Simulation summary

According to r²SCAN, K4Pt3O8 [R-3m] has an average volume per atom of 14 A^3/atom. According to r²SCAN, Ag3Al [Pm-3m] has an average volume per atom of 17 A^3/atom. According to r²SCAN, Ca2Pt2Zn [Immm] has an average volume per atom of 21 A^3/atom. At the r²SCAN level, CuHfNS [R-3m] shows an average volume per atom of 14 A^3/atom. According to PBE, Mn2Fe3ZnGe2 [R3m] has an average volume per atom of 12 A^3/atom. According to r2SCAN+U, La2CrO4 [I4/m] has an average volume per atom of 17 A^3/atom. According to r²SCAN, RbMnCrTe2 [I-4m2] has an average volume per atom of 30 A^3/atom. At the r²SCAN level, Ra2SbSe [C2/m] shows an average volume per atom of 42 A^3/atom. According to PBE, LiSr2MnH6 [Fm-3m] has an average volume per atom of 11 A^3/atom. At the r²SCAN level, Ac2CuO4 [I4/mmm] shows an average volume per atom of 16 A^3/atom. At the r²SCAN level, Zr6CuSn [Fm-3m] shows an average volume per atom of 21 A^3/atom. At the r2SCAN+D4 level, POCl3 [Pnma] shows an average volume per atom of 24 A^3/atom. According to r²SCAN, Ba2Mn3FeAs4 [Pmma] has an average volume per atom of 23 A^3/atom. At the r²SCAN level, alpha-CsHF2 [I4/mcm] shows an average volume per atom of 18 A^3/atom. According to r²SCAN, SrNiCuGe2 [I-4m2] has an average volume per atom of 18 A^3/atom. At the r²SCAN level, La2Fe2Ga2C [C2/m] shows an average volume per atom of 19 A^3/atom. According to r²SCAN, Na2RuO4 [P-62m] has an average volume per atom of 13 A^3/atom. As measured, Na2RuO4 (P21/c) has a volume of 12.77 Å³/atom (293 K, diffraction). According to r²SCAN, CoFe2Se4 [Cmcm] has an average volume per atom of 24 A^3/atom. According to PBE, MnFe2S4 [I-4] has an average volume per atom of 21 A^3/atom. According to HSEsol, MgAl2Se4 [R3m] has an average volume per atom of 23 A^3/atom. At the r²SCAN level, CaCdSn [F-43m] shows an average volume per atom of 29 A^3/atom. According to r2SCAN+rVV10, La2FeO2Cl4 [P-4m2] has an average volume per atom of 21 A^3/atom. At the r2SCAN+rVV10 level, Th5As6Br2 [C2] shows an average volume per atom of 27 A^3/atom. According to r²SCAN, Ca2MnCuSi2 [Pccm] has an average volume per atom of 20 A^3/atom.